With r²SCAN, we obtain for a neutral arsenic vacancy defect (v_As) in IrAsTe (P213) (48-atom host supercell) an average outward displacement of the defect's nearest neighbors of 0.003 Å and a maximum change in position of a host atom of 0.301 Å.
Calculations on a neutral P-on-In antisite in InAl3PAs3 (Pmm2) (32-atom cell) with DD-RSH-CAM (remark: doubtful: the k-points may have missed a band edge, or a crossing of bands) yield a calculated largest Eg near the Fermi energy of 0.693 eV and a calculated HOMO-LUMO gap of 0.693 eV.
Calculations on O2I (P21/c) with r2SCAN+D3(BJ) yield a calculated largest Eg near the Fermi energy of 1.828 eV and a calculated HOMO-LUMO gap of 1.828 eV.
Calculations on Sc2BiSbO8(010) surface (Cmmm) (d_slab = 3.5 Å) with r2SCAN+D3(BJ)-ATM yield a surface energy of 1.2 J m-2.
Calculations on a neutral Sn vacancy (site 1 of 3) in HfSn3S8 (Pm) (24-atom cell) with r2SCAN+D3(BJ) (remark: doubtful) yield a net μ_spin per cell of 0.117 μB and a highest spin magnetic moment among all atomic sites of 0.023 μB.
With LDA, we obtain for Y5SiSe5(100) surface (C2/m) (d_slab = 6.1 Å) a density of states N(E) averaged over approximately EF ± 0.2 eV of 0.333 states/eV per atom.
Calculations on tantalum-site vanadium (site 2 of 3) in Ta6Mo (I4/mmm) (1/30 substitution) with r²SCAN yield a density of states N(E) averaged over approximately EF ± 0.4 eV of 1.142 states/eV per atom.
With HSE12s, we obtain for the (001) surface of Sr3SiO (Pnma) (14.1 Å film) a calculated band gap of 0.3 eV. When Sr3SiO (Pnma) is measured, the optical gap is 0.84 eV (from a Tauc plot for a direct gap, at room temperature, by diffuse reflectance, on a pressed powder).